Calculations on monoclinic K2CAs2 [No. 12] with LAK yield an energy of formation of -0.1 eV/atom.
Experiment gives Sn4Au (Aea2) a volume of 24.84 Å³/atom (diffraction). Calculations on tetragonal Sn4Au [No. 88] with DFT (PBEsol) yield a volume of 25 Å³/atom.
With DFT (r2SCAN), we obtain for orthorhombic Ga3V2Si [No. 43] an energy of formation of -0.1 eV/atom.
With DFT (PBEsol), we obtain for wurtzite-stannite SnHgAg2Se4 (+3% axial strain in the [010] direction) an energy relative to the unstrained cell of 2.865 meV/atom and a uniaxial stress, positive in tension of 1.161 GPa.
Calculations on orthorhombic PtTiSi2 [No. 47] with PET-MAD-S 1.6 (machine-learned potential) (remark: doubtful: it relaxed to a cell whose proportions differ from the given one's by over 8%; without LO-TO splitting) yield a top optical phonon of 333 cm-1.
With LDA+U, we obtain for monoclinic C5FeO5 [No. 15] (remark: doubtful) a hole mass (harmonic mean over directions) of 6.041 m_e.
Calculations on tetragonal Ni5CoFeMn [No. 123] with PET-OMat-S (machine-learned potential) yield an energy of formation of -0.1 eV/atom.
With MS-PBEl, we obtain for chalcopyrite CuBSe2 [No. 122] (P = 12 GPa) a hole mass (harmonic mean over directions) of 0.399 m_e.
With hybrid DFT (HSE06), we obtain for cubic RuNb3 [No. 223] (uniaxially strained by +1% along [111], zero transverse strain) a density of states within about 0.2 eV of the Fermi level of 0.558 states/eV per atom, an energy relative to the unstrained cell of 1.516 meV/atom and a uniaxial stress, positive in tension of 2.899 GPa.
Calculations on LaFeIrSn2 [I-4m2] with DFT (r2SCAN) (remark: not the ground state) yield a volume of 22 Å³/atom.
With DFT (r2SCAN), we obtain for tetragonal GaCr [No. 129] an elastic Debye temperature of 475.2 K.
With hybrid DFT (HSE06), we obtain for tetragonal GaZnAg6 [No. 123] a bulk modulus of 88 GPa.
Calculations on BeMg2Te2Se [Cm] with DFT (PBEsol) yield a hole mass (harmonic mean over directions) of 0.447 m_e, a shear modulus (Hill average) of 15.31 GPa, a Young's modulus (Hill average) of 41.18 GPa, a Poisson's ratio (Hill average) of 0.345 and a longitudinal speed of sound in a polycrystal of 4.017 km/s.
With DFT (r2SCAN), we obtain for trigonal AlSrGeH [No. 156] (ε_biax = -1% in the (10-10) plane) a lowest optical phonon at the zone centre (negative if imaginary) of 124.4 cm⁻¹.
With HSEsol, we obtain for orthorhombic Zn3MgSe3Te [No. 38] a theoretical band gap of 2.1 eV.
With EAM (force field), we obtain for PdNi2 [P-3m1] an elastic constant C44 of 47.15 GPa, a Poisson's ratio (Hill average) of 0.336, a longitudinal speed of sound in a polycrystal of 4.662 km/s, a transverse speed of sound in a polycrystal of 2.320 km/s and an elastic Debye temperature of 334.1 K.
Calculations on MnCoGa [I4mm] with DFT (r2SCAN) yield a theoretical band gap of 0.0 eV.
With hybrid DFT (HSE06), we obtain for LaYO3 [R3] a density of 5.785 g/cm³, a mean distance to the nearest neighbour of 2.281 Å, a lattice constant a of 5.989 Å and a lattice constant c of 30.58 Å.
Calculations on orthorhombic ZnAgSc2 [No. 63] with DFT (r2SCAN) yield a density of states within about 0.2 eV of the Fermi level of 0.686 states/eV per atom.
Calculations on hexagonal ZnCdMgSe3 [No. 186] (P = 6 GPa) with hybrid DFT (HSE06) yield a theoretical smallest direct gap of 2.384 eV and a median energy of the optical transitions of 7.059 eV.
With DFT-LDA, we obtain for Mn2GeIn [P4/mmm] a density of states within about 0.2 eV of the Fermi level of 0.671 states/eV per atom, a mean Fermi velocity of 2.983 10⁵ m/s, a spin polarisation near the Fermi level of -20.28 %, a shear modulus (Hill average) of 71.54 GPa, a Young's modulus (Hill average) of 185.1 GPa and an elastic constant C11 of 273.6 GPa.
Calculations on tetragonal Cd2GaZr5 [No. 140] with DFT (PBEsol) yield a volume of 21 Å³/atom.
With DFT (PBEsol), we obtain for trigonal Sn6SSe3Te2 [No. 156] a volume of 27 Å³/atom.
Calculations on CuS2F [C2221] with DFT (r2SCAN) yield a theoretical band gap of 0.0 eV.